DFT results

Within HSE06, HfFeNiSi2 in I-4m2 is found to have a N(E) within ~0.2 eV of EF of 0.298 states/eV per atom, a GH of 123.4 GPa, a modulus of elasticity (Hill average) of 307.5 GPa, an elastic tensor component C11 of 339.8 GPa, an elastic tensor component C12 of 139.5 GPa and an elastic tensor component C13 of 121.8 GPa. potassium hexafluoroniobate (KNbF6) in Fm-3m was studied in PBEsol, where its GH equals 5.78 GPa, its modulus of elasticity (Hill average) equals 15.55 GPa, its elastic tensor component C11 equals 43.76 GPa, its elastic tensor component C12 equals 3.20 GPa and its elastic tensor component C44 equals 1.58 GPa. Within r²SCAN, Li2ThBr2I4 in C2/m is found to have a mean distance between the lithium site and the 11 closest atoms of 3.858 angstrom. Within AM05, gallium arsenide (GaAs) in P4_2/mnm (remark: without LO-TO splitting) is found to have a maximum zone-center phonon frequency (no LO-TO splitting) of 278 1/cm. In the lab, GaAs (F-43m) shows a highest zone-centre phonon of 267.5 cm⁻¹ (zone-centre TO phonon). Nd2AuZnSi2 in P-6m2 was studied in optB88-vdW+U+SOC, where its net magnetization equals 1.12 μ_B/atom. V3S2 in I4/mmm was studied in HSE06, where its calculated Eg equals 0.00 eV. Within RPA@r²SCAN, ScWO4 in Cmmm (remark: doubtful: it includes the strain energy of another functional's geometry) is found to have a formation energy of -2.77 eV per atom. copper aluminum diselenide (CuAlSe2) in P4_2/m (+2.25% (001) biaxial strain) was studied in MACE-MPA-0 (machine-learned potential) (remark: without LO-TO splitting), where its maximum zone-center phonon frequency (no LO-TO splitting) equals 395 1/cm.